Simulation summary

W2Pt6CuAg3 (I4mm, no. 107) by r2SCAN → density of states within about 0.4 eV of the Fermi energy 0.584 states/eV per atom, WPt3Cu2–WPt3Ag2 mixing energy (P4/mmm endmembers as reference) 17.55 meV/atom
Yb3GdCu8 (P-4m2, no. 115) by PBEsol (remark: doubtful: the reference from which the result counts may be unsound) → YbCu2–GdCu2 mixing energy (Fd-3m endmembers as reference) -3.065 meV/atom
SrTl (Pm-3m, no. 221), (110) surface, 11.4 Å film by PBEsol → density of states within about 0.2 eV of the Fermi energy 0.704 states/eV per atom
Ba2La2NiTe2O12 (R-3, no. 148) by r2SCAN → lattice parameter a 5.695 Å, lattice constant c 27.68 Å; vs expt.: a = 5.668 Å (12 K, powder neutron diffraction)
Cd2HgZn3S6 (Pm, no. 6) by MACE-MPA-0 (machine-learned potential) → bulk modulus 57 GPa
SrRhSn (P4/nmm, no. 129), (100) surface, 13.4 Å film by HSE06 (remark: doubtful: it includes the strain energy of another functional's geometry) → surface energy 0.67 J m⁻²
B11 TiAu (P4/nmm), Sc substituting for Au, 1 in 16 by r²SCAN+SOC → density of states within about 0.4 eV of the Fermi energy 0.663 states/eV per atom
Ca4MgTe5 (R-3m, no. 166), (11-20) surface, 8.8 Å film by HSEsol → computed minimum direct energy gap 2.480 eV
Zr4Sn (Imma, no. 74) by PET-OMat-S (machine-learned potential) → bulk modulus 93 GPa
Au6Cu (P4/mmm, no. 123), neutral gold vacancy (12-fold site), 28-atom cell by r²SCAN+D3(BJ) → density of states within about 0.4 eV of the Fermi energy 0.249 states/eV per atom
Sc2CrPt9 (P4/mmm, no. 123) by PBEsol+DMFT → maximum PM-phase persistent d-shell moment 3.777 μB, instantaneous d-shell moment (maximum over sites) 3.970 μB
LiCu2AgZrSe4 (P-42m, no. 111) by LAK → computed energy gap 2.03 eV
ZrRhZnIn (F-43m) by AM05 → density of states within about 0.4 eV of the Fermi energy 0.429 states/eV per atom
SnGe2Te6 (C2/c, no. 15) by PET-OMat-S (machine-learned potential) → polycrystalline shear modulus in the Voigt-Reuss-Hill approximation 7.19 GPa, Hill-averaged Young's modulus 18.73 GPa, Poisson's ratio (Voigt–Reuss–Hill average) 0.302, polycrystalline P-wave velocity 2.120 km s⁻¹, polycrystalline transverse sound velocity 1.130 km s⁻¹, Debye temperature (elastic) 116.3 K
γ-TiCu (P4/nmm, no. 129), lithium atom occupying a copper lattice site, 5% Li by PBEsol → density of states within about 0.4 eV of the Fermi energy 0.603 states/eV per atom
Ru3Ir2NiAl2, (110) film, about 8 Å thick (on the ordered crystal's own axes), with Ga for the outermost Al by TASK → work function φ 4.75 eV
InGa3P3Sb (Pm), Pb substituting for In, 1 in 4 by r2SCAN → lattice parameter a 7.077 Å, unit cell dimension b 4.080 Å, lattice constant c 7.072 Å, average bond length at the dopant site (4 nearest neighbors) 2.677 Å, change in cell volume per atom 1.558 %
delafossite copper indium oxide (R-3m, no. 166), manganese atom occupying a copper lattice site, 1 in 7 by PBEsol → energy of substitution 0.00 eV
marcasite-type nickel diarsenide, (100) surface, 9.5 Å film by r2SCAN → computed energy gap 0.00 eV; vs expt.: bulk NiAs2 (β, rammelsbergite, marcasite type, Pnnm): band gap = 0.05 eV (ceramic, thermal gap, approximate, from data at 400-500 K, resistivity vs temperature)
In3Al3PSb5 (P3m1, no. 156), neutral phosphorus-on-antimony antisite (site 2 of 5), 36-atom cell, from the pure elements by MS-B86bl → E_f -0.30 eV
In4P3As (P3m1, no. 156), (11-20) surface, 10.5 Å film by HSE06 → computed minimum direct energy gap 1.831 eV
PbMn2Br6 (C2/m, no. 12), sheet, 1 layer by HSE06+D3(BJ) → electron affinity (EA) 3.23 eV
Hf3Zr2S9Se (P3m1, no. 156) by rVV10 → computed largest gap near EF 0.446 eV, computed energy separation between the highest filled and lowest empty states 0.446 eV
SrMg2InGe (I4mm, no. 107) by TM → density of states within about 0.4 eV of the Fermi energy 0.297 states/eV per atom
BeZn2SeTe2 (P3m1, no. 156), (11-20) surface, 6.1 Å film by HISS → computed energy gap 2.80 eV
MgCdHg2S4 (P-4m2, no. 115) by PBEsol → volume 24.5 Å3/atom
InGaSe3 (C2/m, no. 12) by HSE06+D3(BJ) → computed largest gap near EF 1.411 eV, computed energy separation between the highest filled and lowest empty states 1.411 eV
Ta2Nb9 (C2/m, no. 12) by r²SCAN-L → density of states within about 0.4 eV of the Fermi energy 1.435 states/eV per atom
MnBi2S4 (C2/m), neutral Bi vacancy (7-fold site), 28-atom cell, from the pure elements by PET-OMat-S (machine-learned potential) (remark: not the ground state) → E_f 1.32 eV
Na2AgPO4 (I-42m), neutral Na-on-Ag antisite, 32-atom cell, from the pure elements by mBEEF (remark: doubtful: it includes the strain energy of another functional's geometry) → E_f -2.96 eV
TaIrRh (P63/mmc), (10-10) surface, 11.4 Å film by vdW-DF2 → density of states within about 0.2 eV of the Fermi energy 0.728 states/eV per atom
Ca2Pt4AuSn3 (C222, no. 21), zinc atom occupying a tin lattice site (5-fold site), 1 in 9 by HISS → density of states within about 0.4 eV of the Fermi energy 0.319 states/eV per atom